First-principles data

According to DD-PBE0, a Pb-for-Ga substitution (PbGa) in Cu₂Ga₂S₃Te (No. 5) (substitution level 1/8) (remark: doubtful: a hybrid seldom loses a moment, so this one has probably kept a false state from its start) has a computed largest gap near EF of 1.115 eV, a computed gap between the highest occupied and lowest unoccupied levels of 0.000 eV, a total magnetic moment per cell of 0.000 Bohr magnetons and a largest single-site spin moment (m_max) of 0.026 Bohr magnetons.

According to TASK, a neutral Mg-site vacancy (VMg) in LiMgBN₂ (No. 119) (periodic cell with 45 atoms) has a computed largest gap near EF of 4.669 eV and a computed gap between the highest occupied and lowest unoccupied levels of 0.000 eV.

At the DD-r²SCANH level, Cd₂HgSeTe₂ (No. 8) shows a computed largest gap near EF of 1.023 eV and a computed gap between the highest occupied and lowest unoccupied levels of 1.023 eV.

According to HSE06, a neutral O-site vacancy (VO) (site 3 of 4) in Cs₂Li₂TiO₄ (No. 2) (periodic cell with 36 atoms) has a computed largest gap near EF of 3.009 eV and a computed gap between the highest occupied and lowest unoccupied levels of 2.214 eV.

At the HSE06 level, In₄Ga₂As₅Sb (No. 3) shows a computed largest gap near EF of 0.398 eV and a computed gap between the highest occupied and lowest unoccupied levels of 0.398 eV.

According to PBEsol, an O-for-S substitution (OS) (site 4 of 4) in K₄PdP₂S₈ (No. 2) (substitution level 1/16) has a computed largest gap near EF of 1.666 eV and a computed gap between the highest occupied and lowest unoccupied levels of 1.666 eV.

At the r²SCANh level, a neutral Zr antisite on the Hf site (ZrHf) (site 2 of 4) in Hf₄ZrSSe₉ (No. 156) (periodic cell with 45 atoms) shows a computed largest gap near EF of 1.244 eV and a computed gap between the highest occupied and lowest unoccupied levels of 1.244 eV.

According to HSE06, a Pd-for-Ge substitution (PdGe) in strontium orthogermanate (No. 14) (substitution level 1/4) (remark: doubtful) has a computed largest gap near EF of 1.861 eV.

At the evGW@r²SCAN level, a neutral O-site vacancy (VO) (next to 2 Sn and 2 Zn) in Sn₂ZnO₃ (No. 59) (periodic cell with 24 atoms) shows a computed largest gap near EF of 1.111 eV and a computed gap between the highest occupied and lowest unoccupied levels of 1.111 eV.

At the B1WC level, a N-for-S substitution (NS) (site 2 of 4) in MnSb₂S₄ (No. 2) (substitution level 1/16) (remark: not the ground state; doubtful: the cells may differ in a second way, such as a distortion that only some of them made, so their differences needn't come from the stated change) shows a computed largest gap near EF of 0.604 eV and a computed gap between the highest occupied and lowest unoccupied levels of 0.000 eV. As measured, undoped MnSb2S4 (phase not stated) has a band gap of 1.0 eV (600 to 750 K, thermal gap, electrical conductivity).

At the HSE06 level, a Sc-for-Cd substitution (ScCd) in stannite-type Cu₂CdSiTe₄ (substitution level 1/4) (remark: doubtful: the moment doesn't fit the electron count, so bands are partly filled on this k-mesh) shows a computed largest gap near EF of 0.522 eV, a computed gap between the highest occupied and lowest unoccupied levels of 0.000 eV, a total magnetic moment per cell of 0.753 Bohr magnetons and a largest single-site spin moment (m_max) of 0.377 Bohr magnetons.

According to r²SCANh, a Li-for-Mn substitution (LiMn) in MnAlF₅ (No. 63) (substitution level 1/6) has a computed largest gap near EF of 4.509 eV, a computed gap between the highest occupied and lowest unoccupied levels of 0.020 eV, a total magnetic moment per cell of 24 Bohr magnetons and a largest single-site spin moment (m_max) of 4.288 Bohr magnetons.

At the HSE06 level, an Ag-for-Te substitution (AgTe) (next to 3 As) in Ge₂As₂Te₅ (No. 164) (substitution level 1/20) shows a computed largest gap near EF of 0.247 eV and a computed gap between the highest occupied and lowest unoccupied levels of 0.000 eV.

At the HSE06 level, ZrGe₂O₆ (No. 15) shows a computed largest gap near EF of 6.051 eV and a computed gap between the highest occupied and lowest unoccupied levels of 6.051 eV.

According to HSE06, a Ga-for-Bi substitution (Ga_Bi) in tetragonal zircon bismuth vanadium tetraoxide (No. 141) (substitution level 1/6) has a computed largest gap near EF of 3.990 eV and a computed gap between the highest occupied and lowest unoccupied levels of 3.990 eV.

At the HSE06 level, a W-for-vanadium substitution (W_V) in CaV₂O₅ (No. 59) (substitution level 1/8) (remark: doubtful: the run may have ended in a false, metastable or unconverged electronic or spin state) shows a computed largest gap near EF of 1.335 eV, a computed gap between the highest occupied and lowest unoccupied levels of 0.000 eV, a total magnetic moment per cell of 0.000 Bohr magnetons and a largest single-site spin moment (m_max) of 1.074 Bohr magnetons.

According to DD-PBE0, InAl₂N₃ (No. 146) has a computed largest gap near EF of 3.462 eV and a computed gap between the highest occupied and lowest unoccupied levels of 3.462 eV.

At the PBEsol+U level, Bi4Si3O12 (I-43d) shows a computed largest gap near EF of 3.987 eV and a computed gap between the highest occupied and lowest unoccupied levels of 3.987 eV. As measured, Bi4Si3O12 (I-43d) has an optical gap of 4.35 eV (single crystal, transmission cut-off wavelength).

According to HSE06, a neutral Ga-site vacancy (VGa) (next to 1 Ga, 2 S and 1 Se) in a sheet of Ga₂SeS (periodic cell with 32 atoms) has a computed largest gap near EF of 2.359 eV, a total magnetic moment per cell of 1 Bohr magnetons and a largest single-site spin moment (m_max) of 0.159 Bohr magnetons.

At the RS-DDH level, a P-for-N substitution (P_N) (site 2 of 3) in Ba₂VN₃ (No. 64) (substitution level 1/12) shows a computed largest gap near EF of 2.280 eV and a computed gap between the highest occupied and lowest unoccupied levels of 2.280 eV.

According to vdW-DF, the neutral Mg self-interstitial (Mgᵢ) in Mg₃MoO₆ (No. 148) (periodic cell with 40 atoms) (remark: doubtful: a missing or small moment may come from starting with too little spin, or none) has a computed largest gap near EF of 2.730 eV and a computed gap between the highest occupied and lowest unoccupied levels of 0.000 eV.

At the HSE06 level, an In-for-Pt substitution (InPt) in Ca₇CuPt₂O₁₂ (No. 5) (substitution level 1/4) (remark: doubtful) shows a computed largest gap near EF of 1.774 eV.

According to HSE06, a neutral Na antisite on the Li site (NaLi) in Rb₂NaLiTe₂ (No. 115) (periodic cell with 24 atoms) has a computed largest gap near EF of 2.917 eV and a computed gap between the highest occupied and lowest unoccupied levels of 2.917 eV.

According to rVV10, a Hf-for-Ta substitution (HfTa) in Sn₂BiTaO₆ (No. 146) (substitution level 1/4) has a computed largest gap near EF of 2.229 eV and a computed gap between the highest occupied and lowest unoccupied levels of 0.000 eV.